| formula | symmetry | case | functional | result | measured |
|---|---|---|---|---|---|
| HfAg | P4/nmm | - | PBEsol | unit-cell parameter a 3.397 angstrom; cell parameter along the c axis 6.495 angstrom; mass density 12.69 g/cm^3; ⟨d_NN⟩ 2.852 angstrom | - |
| Ca2SnGeSe4 | P2/m, no. 10 | - | r²SCAN | unit-cell parameter a 7.237 angstrom; cell parameter along the b axis 4.174 angstrom; cell parameter along the c axis 7.278 angstrom; mass density 4.702 g/cm^3; ⟨d_NN⟩ 2.940 angstrom; interaxial angle β in the conventional cell 109.3 ° | - |
| Hf4Au4InGa3 | P-43m, no. 215 | - | HSE06 | unit-cell parameter a 6.286 angstrom; mass density 12.20 g/cm^3; ⟨d_NN⟩ 2.707 angstrom; minimum distance from Ga to its nearest neighbors 2.708 angstrom; maximum first-shell bond length around gallium 2.708 angstrom | - |
| AcSCl | F-43m, no. 216 | ε_biax = -0.5% in the (111) plane | r²SCAN | unit-cell parameter a 7.050 angstrom; mass density 5.585 g/cm^3; ⟨d_NN⟩ 3.048 angstrom; minimum distance from Cl to its nearest neighbors 3.049 angstrom; maximum first-shell bond length around chlorine 3.062 angstrom; strain component in the direction normal to (111) 0.584 % | - |
| wurtzite BeO | P63mc | +2% uniaxial strain along [11-20] | r²SCAN | unit-cell parameter a 2.698 angstrom; cell parameter along the c axis 4.364 angstrom; mass density 2.983 g/cm^3; ⟨d_NN⟩ 1.645 angstrom; minimum distance from Be to its nearest neighbors 1.645 angstrom; maximum first-shell bond length around beryllium 1.659 angstrom | unstrained BeO (P63mc): density = 3.01 g/cm³ (theoretical density); unstrained BeO (hexagonal, P63mc): a = 2.699, c = 4.401 Å |
| α-B | - | ε_biax = -2.4% in the (0001) plane | r²SCAN | unit-cell parameter a 4.781 angstrom; cell parameter along the c axis 12.55 angstrom; mass density 2.600 g/cm^3; ⟨d_NN⟩ 1.704 angstrom; minimum distance from B to its nearest neighbors 1.659 angstrom; maximum first-shell bond length around boron 1.941 angstrom | unstrained B (amorphous): density = 2.37 g/cm³ (brown powder); unstrained B (α-rhombohedral, R-3m): a = 4.91, c = 12.57 Å |
| LiNbO3-type ZnSnO3 | R3c, no. 161 | ε_biax = +1% in the (11-20) plane | r²SCAN | unit-cell parameter a 5.298 angstrom; cell parameter along the c axis 14.16 angstrom; mass density 6.780 g/cm^3; ⟨d_NN⟩ 2.005 angstrom; minimum distance from Sn to its nearest neighbors 2.042 angstrom; maximum first-shell bond length around tin 2.116 angstrom | unstrained ZnSnO3 (R3c): a = 5.262, c = 14.003 Å (powder) |
| AlInGa2N2As2 | Pm, no. 6 | ε_biax = +1.5% in the (001) plane | r²SCAN | unit-cell parameter a 6.001 angstrom; cell parameter along the b axis 3.721 angstrom; cell parameter along the c axis 6.313 angstrom; mass density 5.410 g/cm^3; ⟨d_NN⟩ 2.124 angstrom; minimum distance from Ga to its nearest neighbors 1.958 angstrom | - |